Simulation summary

* U2CoOs (C2, no. 5), non-spin-polarized: r2SCAN volume per atom 16.7 Å³ per atom
* CsCaCo4P4 (P4/mmm, no. 123): r2SCAN volume per atom 17.6 Å³ per atom
* Li4Nb2O5 (Pmm2, no. 25): r2SCAN volume per atom 10.4 Å³ per atom
* La3TaBi2As3 (P63/mcm, no. 193): r2SCAN volume per atom 27.1 Å³ per atom
* HfPdSb (Pnma, no. 62): r2SCAN volume per atom 19.3 Å³ per atom
* RhVO4 (P2/c): r2SCAN volume per atom 9.9 Å³ per atom
* SrCu2 (P6/mmm, no. 191): r2SCAN volume per atom 22.0 Å³ per atom
* Y4FeGa12 (Im-3m, no. 229): PBE volume per atom 18.8 Å³ per atom; vs measured: volume = 18.48 Å³/atom (298 K, diffraction)
* Tl2S (P31m, no. 157): r2SCAN+rVV10 volume per atom 28.9 Å³ per atom; vs measured: Tl2S (R3): volume = 28.71 Å³/atom (diffraction)
* BiAuO2 (C2/c, no. 15): r2SCAN volume per atom 19.3 Å³ per atom
* half-Heusler ScNiSb: r2SCAN volume per atom 18.7 Å³ per atom
* EuSb3O8 (C2, no. 5): r2SCAN volume per atom 12.7 Å³ per atom
* Pt3Au (Pm-3m, no. 221): r2SCAN volume per atom 15.8 Å³ per atom
* NaYHg2O4 (R-3m): r2SCAN volume per atom 17.1 Å³ per atom
* ordered Na0.5Li0.5MgF3 (R3, no. 146): r2SCAN volume per atom 10.8 Å³ per atom
* Ta3C2N (R3m): r2SCAN volume per atom 10.9 Å³ per atom
* ReP2O7 (Pa-3): r2SCAN volume per atom 13.8 Å³ per atom
* Sc4OsCl5 (C2/m, no. 12): r2SCAN volume per atom 23.3 Å³ per atom
* Rb2RhO2 (C2/m): r2SCAN volume per atom 22.4 Å³ per atom
* CdC2O4 (P21/c): r2SCAN volume per atom 11.8 Å³ per atom; vs measured: volume = 11.66 Å³/atom (293 K, diffraction)
* AlAsO3 (R-3, no. 148): r2SCAN+D4 volume per atom 12.4 Å³ per atom
* AgNbO3 (Im-3): r2SCAN volume per atom 12.1 Å³ per atom; vs measured: AgNbO3 (Pbcm): volume = 12.15 Å³/atom (292 K, diffraction)
* TlCrF4 (P4/mbm, no. 127): r2SCAN+U volume per atom 14.9 Å³ per atom
* CuCrF6 (P-31c): r2SCAN+U volume per atom 10.7 Å³ per atom
* Ce2Sn9As9 (R-3m): PBE volume per atom 26.2 Å³ per atom
* BeMn2Si2O7 (P21, no. 4): r2SCAN+U+rVV10 volume per atom 10.6 Å³ per atom
* Sc3NiAl3Ge2 (P-62m, no. 189): r2SCAN volume per atom 16.8 Å³ per atom
* Fe(OH)F2 (I4122): r2SCAN+U volume per atom 14.4 Å³ per atom
* RuAsTe (P21/c, no. 14): r2SCAN volume per atom 19.9 Å³ per atom
* Y4MgH6 (I4/mmm, no. 139): r2SCAN volume per atom 14.7 Å³ per atom
* Zr3N4 (P63, no. 173): PBE volume per atom 15.2 Å³ per atom; vs measured: Zr3N4 (I-43d): volume = 10.94 Å³/atom (diffraction)
* SiB2O5 (I-4, no. 82): PBE volume per atom 25.2 Å³ per atom